formula  symmetry  case  functional  remark  result  measured
tetragonal AgInGeSe<sub>4</sub>  #82  -  r2SCAN, of the electrons alone, at long wavelengths  -  refractive index 2.765; birefringence 0.005  -
cubic PTO  -  -  r2SCAN+rVV10  -  hole mass in the heaviest direction 0.48 mₑ; holes' distance to the next band at their edge 1.15 eV; electrons' least distance to the next band, among the states near their edge 0.00 eV; holes' least distance to the next band, among the states near their edge 1.05 eV  -
hexagonal Hf<sub>3</sub>Zr<sub>3</sub>PdBi<sub>2</sub>  #189  pair: Hf Zr  PET-MAD, in a cluster expansion on structures that the potential relaxed and DFT didn't  -  disordering temperature by a learned potential's cluster expansion 1290 K; share of antisites at 1000 K by a learned potential's cluster expansion 14.4 %; ordering energy by a learned potential's cluster expansion 52 meV per atom  -
orthorhombic HfZnGaAl  #47  -  r²SCAN  -  net magnetic moment 0.00 μB/atom  -
monoclinic NaLiBe<sub>2</sub>F<sub>6</sub>  #15  -  r²SCAN  -  electronic permittivity 1.90  -
Y3SnB  Pm-3m  -  r²SCAN  -  phonon-limited resistivity at 300 K along the best direction in r2SCAN 74.57 μΩ cm; ratio of the highest to the lowest resistivity by direction in r2SCAN 1; phonon-limited resistivity at 77 K by Ziman's formula in r2SCAN 11.41 μΩ cm; rise of the phonon-limited resistivity with temperature at 300 K in r2SCAN 0.398 % per K; Drude lifetime of the electrons at 300 K in r2SCAN 19.7 fs; plasma energy in r2SCAN 1.83 eV  -
tetragonal PaNSe  #129  -  r2SCAN+rVV10  -  formation energy -2.06 eV/atom  -
cubic FeOs  #221  -  r²SCAN  -  density 15.78 g/cm³; cohesive energy 6.26 eV/atom; states at Fermi level 0.757 per eV per atom  -
orthorhombic TaNbN<sub>2</sub>I<sub>2</sub>  #25  -  r2SCAN+rVV10, from the optical spectrum  -  plasma energy of the free electrons 3.25 eV  -
Be3PdS4  P42/mmc  -  r²SCAN  -  formation energy -1.02 eV/atom  -
monoclinic AlCl3 (aluminum chloride)  #12  -  r2SCAN+rVV10  -  highest vibration at Γ, without the longitudinal shift 448 cm⁻¹; strongest Raman line between 120 and 400 cm⁻¹ 309 cm⁻¹; scattering efficiency of the strongest Raman line between 120 and 400 cm⁻¹ 131.9 10⁻⁹ per cm and steradian; scattering efficiency of all the Raman lines between 120 and 400 cm⁻¹, longitudinal ones aside 171.4 10⁻⁹ per cm and steradian; share of the strongest Raman line between 120 and 400 cm⁻¹ in the spectrum's area 76 %  -
orthorhombic Y<sub>3</sub>Tl<sub>5</sub>  #63  -  r2SCAN+rVV10  -  spin polarisation of the current, negative for the minority spin 0.0 %; root-mean-square Fermi velocity 4.67 10⁵ m/s; lowest plasma frequency of any direction 3.01 eV; resistivity times mean free path 24.5 10⁻¹⁶ Ω m²; resistivity times mean free path, along the best axis 23.1 10⁻¹⁶ Ω m²; resistivity times mean free path, along the worst axis 25.5 10⁻¹⁶ Ω m²  -
VW  P4/nmm  -  phonons alone in r2SCAN, at 300 K  -  mean free path of electrons at 300 K in r2SCAN 7.6 nm  -
orthorhombic CaInI<sub>3</sub>  #63  -  r²SCAN  -  electronic permittivity by r2SCAN 4.76  -
rhombohedral RbAc<sub>2</sub>CuTeSe<sub>3</sub>  #160  -  r²SCAN  -  net magnetic moment 0.00 μB/atom  -
orthorhombic lithium calcium germanate (Li<sub>2</sub>CaGeO<sub>4</sub>)  #31  -  r²SCAN  -  volume 11.3 Å³/atom  Li2CaGeO4 (I-42m): volume 10.89 Å³/atom (diffraction)
hexagonal BaMo<sub>3</sub>Te<sub>3</sub>  #176  -  r2SCAN+rVV10  -  highest plasma frequency of any direction 3.97 eV; ratio of the highest to the lowest plasma frequency 5.01  -
tetragonal Li<sub>2</sub>HgI<sub>4</sub>  #82  -  HSE  -  net magnetic moment 0.00 μB/atom  -
LiMg4AlP4  C2/m  gap: HSE06, wavelength: 589, thickness: 500  r2SCAN with independent particles and HSE06's gap, where absorption reaches 1 per μm  1.24 eV above the gap  photon energy at which absorption reaches 1 per μm 2.55 eV  -
monoclinic Tl<sub>2</sub>MgSiSe<sub>4</sub>  #8  -  r2SCAN+rVV10  -  theoretical band gap 1.79 eV  -
Cs2KLaCl6  Fm-3m  -  r2SCAN+rVV10  -  net magnetic moment 0.00 μB/atom  -
monoclinic LiMnBr<sub>4</sub>  #14  -  HSE  -  formation energy -1.12 eV/atom  -
monoclinic Mg<sub>2</sub>PaN<sub>3</sub>  #12  -  r²SCAN  -  formation energy -1.38 eV/atom  -
orthorhombic NiPtCuGa  #47  -  r²SCAN  -  volume 12.7 Å³/atom  -